First-principles data

compound, space group, experiment, functional, remark, bulk modulus K [GPa]
tetragonal CsCdAs, "P4/nmm, No. 129", -, PET-OMAD-S (machine-learned potential), -, 20
orthorhombic CsLu2Br7, "Cmmm, No. 65", -, DFT-PBEsol, -, 31
cubic Ba2CrNbO6, "Fm-3m, No. 225", -, DFT-HSE06, not the ground state, 174
tetragonal La2Ni3AlGe4, "P-4m2, No. 115", -, DFT-HSE06, -, 113
orthorhombic PdNi2B, "Cmcm, No. 63", -, DFT-r2SCAN, -, 226
orthorhombic SrBaCaNSb, "Pmmm, No. 47", -, DFT-r2SCAN, -, 49
rhombohedral YAgSSe, "R-3m, No. 166", -, PET-MAD-S 1.6 (machine-learned potential), -, 67
cubic strontium indium oxide (SrIn2O4), "Fd-3m, No. 227", -, DFT-PBEsol, -, 125
Mo2Ga2C, P63/mmc, bulk modulus 139 GPa (synchrotron X-ray diffraction in a diamond anvil cell), GAM, -, 150
hexagonal NaGaSi, "P63/mmc, No. 194", -, DFT-PBEsol, -, 39
monoclinic distrontium silicate (Sr2SiO4), "P21/m, No. 11", -, SevenNet-l3i5 (machine-learned potential), -, 61
Nb3Ni2, I4/mmm, -, DFT-PBEsol, -, 198
orthorhombic HfZrBi, "Pnma, No. 62", -, SevenNet-l3i5 (machine-learned potential), -, 97
orthorhombic Sc4CP2, "Pbam, No. 55", -, DFT-PBEsol, -, 109
tetragonal NbVNi12In2, "I4/mmm, No. 139", -, MACE-MPA-0 (machine-learned potential), -, 175
orthorhombic Cu4Hg2SnPbSe8, "Imm2, No. 44", -, SevenNet-0 (machine-learned potential), -, 48
rhombohedral PtAg2Cu4, "R3m, No. 160", -, EAM (force field), -, 123
cubic Nb3V, "Fm-3m, No. 225", -, DFT-PBEsol, -, 182
monoclinic Cd2Mg3HgZn2S8, "C2, No. 5", -, PET-OMAD-S (machine-learned potential), -, 62
monoclinic Cu2Al2SeTe3, "C2, No. 5", -, SevenNet-l3i5 (machine-learned potential), -, 52
SrLaBiZrO6, R3, -, SevenNet-l3i5 (machine-learned potential), -, 79
FeIr2Rh, Pmm2, -, MACE-MPA-0 (machine-learned potential), not the ground state, 287
tetragonal Ir4CuAl5, "P4/mmm, No. 123", -, PET-MAD-S 1.6 (machine-learned potential), -, 179
3R-tungsten(IV) selenide, "R3m, No. 160", WSe2 (P63/mmc): bulk modulus 72 GPa, rev-vdW-DF2, -, 50
monoclinic LiRuO3, "P21/m, No. 11", -, DFT-PBEsol, -, 61
monoclinic TaW2Mo8, "C2/m, No. 12", -, DFT-PBEsol, -, 283
orthorhombic CaAg2TeSe4, "Imma, No. 74", -, DFT-PBEsol, -, 66
trigonal SrSnTeO6, "P312, No. 149", -, DFT-PBEsol, -, 95
monoclinic CsKAs2F8, "C2, No. 5", -, SevenNet-l3i5 (machine-learned potential), -, 12
tetragonal Pd2Ag2Zn, "I4/mmm, No. 139", -, DFT-r2SCAN, -, 133
monoclinic Zn3SiGe2P6, "C2, No. 5", -, MACE-MPA-0 (machine-learned potential), -, 76
LiCuGa2Se4, I-42m, -, DFT-r2SCAN, -, 55